Calculated properties

FrAt in Pm-3m, I substituting for At, 1 in 16; DD-RSH-CAM; calculated largest energy gap near the Fermi level 4.427 eV; calculated energy of the lowest unoccupied state relative to the highest occupied state 4.427 eV
Fe8N in I4/mmm, (101) surface, 4.1 Å film; PBEsol; mean density of states in a window of roughly ±0.2 eV centred on E_F 0.973 states/eV per atom; spin polarisation of the electronic states near the Fermi level -50.70 %; maximum local spin moment 2.777 μ_B
(001) Pb2 S1 Se1 surface in I4₁/amd, slab thickness = 9.0 Å; LDA; EA 4.10 eV
La1 Lu1 O12 W3 in Cc; B1WC; calculated bandgap 5.09 eV
(100) Ag1 Bi1 Cl6 Cs2 surface in I4/m, slab thickness = 3.8 Å; HSE06; calculated bandgap 0.62 eV [experimental value: bulk Ag1 Bi1 Cl6 Cs2 (Fm-3m): optical gap 2.61 eV (UV-vis absorption)]
Ag2CuAl2 in R3m, (11-20) surface, 7.1 Å film; HSE06; mean density of states in a window of roughly ±0.2 eV centred on E_F 0.286 states/eV per atom
Ag3 Au3 In2 in C2; TM (remark: doubtful: it includes the strain energy of another functional's geometry); E_form -0.13 eV atom⁻¹
As2 S1 Te2 in R-3m, two-dimensional crystal, thickness of 2 layers; HSE12s; valence band maximum below the vacuum level 5.10 eV
fergusonite LuTaO₄ in C2/c, tantalum-site cadmium, doped with 12.5% cadmium; r2SCAN; calculated largest energy gap near the Fermi level 3.550 eV; calculated energy of the lowest unoccupied state relative to the highest occupied state 0.153 eV
Cd1 Hg2 S2 Se1 in Cmc2₁, selenium-site arsenic, 1 in every 6 substituted; PET-OMat-S (machine-learned potential); substitution energy 1.36 eV
Al3 Pd5 in Pbam, palladium-site platinum (next to 5 Al and 7 Pd), 1 in every 20 substituted; PBEsol; substitution energy -0.12 eV
(10-10) Pd6 Sn1 Te2 surface in P-62m, slab thickness = 6.4 Å; HSE06; mean density of states in a window of roughly ±0.2 eV centred on E_F 0.356 states/eV per atom